Simulation summary

Crystal & Space group & System & experimental value & Theory & Result \\
\hline
PdTi$_{2}$Zn & P4/mmm, No. 123 & +2% biaxial strain in the (001) plane, other dimensions held & - & PBEsol & lowest Γ-point phonon frequency excluding acoustic modes (imaginary reported as negative) 114.9 cm^-1 \\
Al$_{3}$B$_{4}$N$_{7}$ & Cm, No. 8 & - & - & rVV10 & lowest Γ-point phonon frequency excluding acoustic modes (imaginary reported as negative) -111.7 cm^-1 \\
hexagonal F$_{3}$MgRb & - & +2.4% biaxial strain in the (0001) plane, other dimensions held & - & PBE0@PBE & calculated bandgap 9.7 eV \\
CaAl2Si2-type BaCd2As2 & P-3m1 & on the lattice of BaCd2P2 & unstrained BaCd2As2 (P-3m1): band gap = 0.73 eV (powder, photoluminescence) & PBE & calculated lowest direct band-gap energy E$_{dir}$ 0.447 eV \\